Compound	Space group	Case	Theory	Remark	Result	experiment
Ti2Se	No. 194	-	PBEsol	-	density of states within about 0.2 eV of the Fermi energy 0.601 states/eV per atom; shear modulus (VRH average) 71.87 GPa; VRH Young's modulus 180.3 GPa; elastic tensor component C11 182.6 GPa; elastic tensor component C12 72.01 GPa; elastic tensor component C13 87.30 GPa	-
AgF2H	R-3m	+1% biaxial strain in the (0001) plane	PBEsol	-	energy difference ΔE with respect to the unstrained lattice -0.018 meV/atom; direction-averaged in-plane stress σip (positive for tension) 0.222 GPa	-
BAl3As2P2	No. 6	-	LAK	-	formation energy per atom -0.40 eV/atom	-
Ba3ZrTiRuO9	No. 38	-	MACE-MPA-0 (machine-learned potential)	without LO-TO splitting	top zone-centre optical mode 708 cm⁻¹	-
HgZn3S2Te2	No. 160	-	PET-MAD-S 1.6 (machine-learned potential)	-	shear modulus (VRH average) 23.14 GPa; VRH Young's modulus 60.74 GPa; elastic tensor component C11 84.08 GPa; elastic tensor component C12 34.56 GPa; elastic tensor component C13 35.40 GPa; elastic tensor component C33 111.2 GPa	-
Eu2Co3RuSi4	No. 21	ε_[010] = +1%, uniaxial	r2SCAN	-	mean atomic volume 15.9 Å³ per atom	-
Mo3Au2	No. 139	-	MS-B86bl	-	mean atomic volume 16.1 Å³ per atom	-
rutile IrO2	-	-	vdW-DF-C09	-	mean atomic volume 10.6 Å³ per atom	volume 10.68 Å³/atom (diffraction)
C8H6Te2	No. 14	-	HSE06+D3	-	mean atomic volume 14.1 Å³ per atom	-
MnPt9Au2	No. 123	-	OFR2	-	density of states within about 0.4 eV of the Fermi energy 0.924 states/eV per atom; spin polarization ratio near the Fermi energy 6.12 %; max. atomic spin moment ms 3.830 μB	-
Zr5Tl	No. 189	-	r2SCAN	-	crystal density 7.903 g/cm³; mean distance to the closest neighbouring atom 3.151 Å; a 5.547 Å; cell length c 5.209 Å; minimum distance from Tl to any other atom 3.164 Å	-
Fe2ZnSi	No. 123	ε_[001] = +4.5%, uniaxial	LDA (VWN)	-	magnetic moment 0.34 μ_B/atom	-
Hf2FeIr3	Cmmm	+1.5% uniaxial strain along [001]	r2SCAN	-	magnetic moment 0.41 μ_B/atom	-
GeSe2	P63/mmc	-	MS2	-	calculated electronic band gap 0.00 eV	GeSe2 (amorphous): optical gap 2.2 eV (optical absorption)
SrSnZr2O6	No. 146	at 8 gigapascals	LAK	-	calculated direct gap Eg,dir 3.404 eV	-
Sc2W2BC2	P1	-	PBEsol	-	density of states within about 0.4 eV of the Fermi energy 0.422 states/eV per atom	-
MnPd5Sb	P4/mmm	-	r2SCAN	-	formation energy per atom -0.44 eV/atom	-
Fe2Ni5Zn	No. 139	-	PBEsol	-	density of states within about 0.2 eV of the Fermi energy 0.835 states/eV per atom; spin polarization ratio near the Fermi energy -50.16 %; max. atomic spin moment ms 2.550 μB	-
PbSi4O9	C2	-	HSE06	-	calculated electronic band gap 4.89 eV	-
Cs4Se2TeS3	No. 1	P1 ordering, 75% unlike pairs	PBEsol	-	mean atomic volume 35.6 Å³ per atom	-
MgCdS2	No. 8	-	HSE06	-	mean atomic volume 24.1 Å³ per atom	-
Cd2Hg2STe3	No. 156	+0.5% biaxial strain parallel to (0001)	rMS-RPBEl	-	energy difference ΔE with respect to the unstrained lattice 0.249 meV/atom; direction-averaged in-plane stress σip (positive for tension) 0.335 GPa	-
CsRbLi2SSe	Amm2	-	PET-MAD-S 1.6+D3(BJ) (machine-learned potential)	without LO-TO splitting	top zone-centre optical mode 666 cm⁻¹	-
Y3SiN	No. 221	-	PBEsol	-	vL (polycrystal) 6.167 km s⁻¹; polycrystalline transverse sound velocity 3.664 km s⁻¹; elastic-constant Debye temperature TD 444.5 K	-